Computed values

According to LDA, AlGa2BAs4 (Cm) (remark: doubtful: it includes the strain energy of another functional's geometry) has a formation energy of -0.18 eV atom⁻¹.
At the HSE06 level, Sn substituting for Ca (site 2 of 2) in Ca3V2O8 (C2/m) (1 in 12) shows a theoretical maximum gap around the Fermi energy of 4.144 eV and a theoretical HOMO-LUMO gap of 4.144 eV. When undoped Ca3V2O8 (R3c) is measured, the band gap is 3.55 eV (powder, UV-vis diffuse reflectance).
According to r²SCAN+D3(BJ), intermetallic La4Ga2Al (R-3m) has a theoretical bandgap of 0.00 eV.
At the HSE06 level, the (110) surface plane of Ba3Pd2Ge4 (barium palladium germanide) (C2/m) (4.0 Å thin film) shows an ionisation energy of 2.68 eV.
According to r2SCAN, a substitutional Fe impurity at the Ni site (site 1 of 2) in CoPt3Ni2Si6 (cobalt platinum nickel silicide) (P4mm) (1 of 8 replaced) has a density of states within about 0.4 eV of the Fermi energy of 0.272 states/eV per atom.
At the r2SCAN level, the (110) surface of V8Co (I4/mmm) (6.2 Å film) shows a mean nearest-neighbour (NN) spacing of 2.488 Å, a slab thickness d between the centres of the outermost atoms of 4.016 Å and a min. internuclear distance of 2.481 Å.
According to PBEsol, the (100) surface plane of BaZnGe3 (barium zinc germanide) (I4mm) (4.7 Å thin film) has a WF of 3.76 eV.
At the r2SCAN level, a (001) film of intermetallic TiPtAu (film thickness ~8 Å, plane indexed on the ordered lattice, Cu replacing the outermost Au atoms) shows a WF of 4.77 eV.